Computed values

Ta₃Hf₂C₅ (#12), constrained to the Ti₂Ta₃C₅ lattice by r²SCAN => average distance from each atom to its closest neighbor 2.195 angstrom, average distance from the Hf site to its 6 nearest neighbors 2.219 angstrom
Ru₄Mo (#187), (0001) biaxial strain, ε = +2% by WC => theoretical E_g 0.00 eV
FeI₂, free-standing 2D crystal, biaxial in-plane strain ε = -1.2% by RPBE => WF 4.75 eV
MoTiN₂ (#174), (0001) biaxial strain, ε = -0.8% by PET-OMat-S (machine-learned potential) => volume 10.5 Å^3/atom
Ta₂GeC (#156) by PBE+SOC => N(E_F) 0.536 states/eV per atom, average Fermi velocity 3.388 10⁵ m/s
ZrMoCSi (R3m) by r²SCAN => near-Fermi-level density of states (DOS, window half-width ≈ 0.2 eV) 0.304 states/eV per atom, average Fermi velocity 3.029 10⁵ m/s
InScO₃ (#161), (0001) biaxial strain, ε = -2% by PET-OMAD-S (machine-learned potential) => volume 12.0 Å^3/atom
MnSrSbF (#129), -3% [001] uniaxial strain by GGA-PBEsol => lattice parameter a 4.251 angstrom, unit-cell edge length c 9.086 angstrom, density 5.729 g/cm³, average distance from each atom to its closest neighbor 2.568 angstrom, shortest center-to-vertex distance in the Mn coordination polyhedron 2.650 angstrom, longest Mn bond length in the first coordination shell 3.006 angstrom
Sn₂Co₃Mn₃ (#38), (001) biaxial strain, ε = -3% by r²SCAN (remark: doubtful) => volume 14.4 Å^3/atom
cinnabar-type HgSe by GGA-PBEsol => Debye temperature Θ_D from the average sound velocity 145.1 K; vs experiment: HgSe (zincblende, F-43m): Debye temperature 151 K (from elastic constants, low-temperature limit)
Ca2PbSnF8 (P4mm) by PBE+D3(BJ) => lattice parameter a 4.350 angstrom, unit-cell edge length c 9.786 angstrom, density 5.004 g/cm³, average distance from each atom to its closest neighbor 2.267 angstrom
WMoO6, sheet, +1.6% biaxial strain in its plane by HSE06@PBE => theoretical smallest direct gap 4.324 eV
ilmenite-type SnMnO₃ (#148), external pressure of 9 GPa by GGA-PBEsol => net magnetic moment μ 0.00 μB/atom
ordered Cs₀.₅K₀.₅Cl (#63), constrained to the CsAgCl₂ lattice by GGA-PBEsol => average electron effective mass 0.50 m₀
MoSnSe₄ (#10) by PET-MAD-S 1.6 (machine-learned potential) (remark: doubtful: it includes the strain energy of another functional's geometry) => ΔH_f -0.39 eV atom⁻¹
alpha-LiBO₂, -2.25% [001] uniaxial strain by SevenNet-l3i5 (machine-learned potential) (remark: doubtful: it relaxed to a cell whose proportions differ from the given one's by over 8%) => volume 9.8 Å^3/atom; vs experiment: unstrained LiBO2 (P21/c): volume 9.26 Å³/atom (diffraction)
Li₂NaF₃ (#11) by GGA-PBEsol => volume 9.7 Å^3/atom
B2 MnNi, (001) biaxial strain, ε = +1% by GGA-PBE => theoretical E_g 0.00 eV; vs experiment: unstrained MnNi (L1_0, P4/mmm): band gap 0 eV (a metal, no gap)
AlMn₃ (#139), (001) biaxial strain, ε = -2% by r²SCAN => net magnetic moment μ 0.50 μB/atom
Te₅Se₇ (#1), (001) biaxial strain, ε = -2% by GGA-PBEsol => elastic strain energy 4.343 meV atom⁻¹, mean in-plane normal stress in the tension-positive convention -1.200 GPa
Cu2S (P43212) by PET-OMat-S (machine-learned potential) (remark: without LO-TO splitting) => maximum zone-center phonon frequency (no LO-TO splitting) 311 cm-1
Al₃CoTi₂ (#99), external pressure of 7.5 GPa by GGA-PBEsol => near-Fermi-level density of states (DOS, window half-width ≈ 0.2 eV) 0.736 states/eV per atom
Ni₄PtMn₅ (#123) by DFT-LDA (remark: doubtful: it includes the strain energy of another functional's geometry) => ΔH_f 0.20 eV atom⁻¹
Ti₂GeO₆ (#21), +1.2% [100] uniaxial strain by rigid-ion Morse (force field) => elastic strain energy 0.559 meV atom⁻¹, uniaxial normal stress (compression negative) 0.813 GPa
ordered Ge₀.₅Sn₀.₅O (#11) by HSE06@PBE => theoretical E_g 1.17 eV
CuPt-ordered In₀.₅Ga₀.₅Sb (#160), (0001)-plane biaxial strain: +2.4%, cell clamped out of plane by GGA-PBE (remark: without LO-TO splitting) => maximum zone-center phonon frequency (no LO-TO splitting) 185 cm-1
wurtzite GaAs (P63mc), -1.2% biaxial strain in the (0001) plane by Tersoff (force field) => lowest ω_opt(Γ) (< 0 if imaginary) 92.11 cm-1
HfGeSi₂O₈ (#119), constrained to the HfZrSi₂O₈ lattice by GGA-PBEsol => direction-averaged hole mass m_h (harmonic mean) 2.310 m₀
ordered Cd₀.₅Zn₂.₅P₂ (#111) by DFT-LDA => theoretical E_g 0.00 eV
HfSSe (#10), (100) biaxial strain, ε = +1.5% by B3LYP => theoretical smallest direct gap 1.988 eV
Zn₂HgBeTe₄ (#5) by GGA-PBEsol => direction-averaged hole mass m_h (harmonic mean) 0.185 m₀, energy relative to the Pmm2 ordering with 29% unlike pairs 0.374 meV atom⁻¹
RuTiO4 (Cmmm) by HSE => net magnetic moment μ 0.33 μB/atom